Crystal	Space group	Case	measured	Theory	Cell volume per atom [Å^3/atom]
hexagonal-diamond Ge	-	-1.5% [11̄00] uniaxial strain	unstrained Ge (Fd-3m): volume = 22.64 Å³/atom (298 K, diffraction)	r2SCAN	22.6
gray antimony (Sb)	-	biaxially strained by +1% in the (112̄0) plane	unstrained Sb (R-3m): volume = 29.99 Å³/atom (78 K, diffraction)	LDA	30.1
monoclinic Cd1 S2 Sn1	C2/m, no. 12	biaxially strained by +2.4% in the (001) plane	-	r2SCAN+SOC	23.0
tetragonal Pd1 Sn3 Sr1	I4mm, no. 107	-	volume = 25.77 Å³/atom (diffraction)	r2SCAN	26.3
monoclinic Cs4 H4 S3 Te1	Cm, no. 8	-	-	PBEsol	27.5
alpha-SnS	Pnma	+2% uniaxial strain along [001]	unstrained SnS (Pnma): volume = 24.19 Å³/atom (diffraction)	optPBE-vdW	26.5
trigonal Cs1 F6 Hf1 K1	P312, no. 149	-	-	PET-MAD-S 1.6 (machine-learned potential)	22.9
tetragonal Cd1 Li2 S4 Sn1	I4̄2m, no. 121	-	Cd1 Li2 S4 Sn1 (Pmn21): volume = 22.48 Å³/atom (296 K, diffraction)	HSE06	22.7
orthorhombic As1 Ni1 S1	Pmn2₁, no. 31	-	As1 Ni1 S1 (P213): volume = 15.28 Å³/atom (diffraction)	LDA	14.9
BeCu2GeS4	I-42m	-	-	PBEsol	16.8
zinc blende GaN	-	-	GaN (P63mc): volume = 11.52 Å³/atom (diffraction)	BEEF-vdW	11.9
tetragonal Cl2 Mn1 O2 Sr2	I4/mmm, no. 139	-1.6% [001] uniaxial strain	-	HSE06	18.6
HgMg2S2Se	R3m	-	-	LDA	24.3
rhombohedral Cu2 Zn3	R3̄m, no. 166	-	-	HISS	13.1
trigonal Al2 In1 O6 Sc1	P3̄m1, no. 164	-	-	rMS-RPBEl	10.9
trigonal Al6 As4 P1 Sb1	P3m1, no. 156	-	-	PBEsol	23.4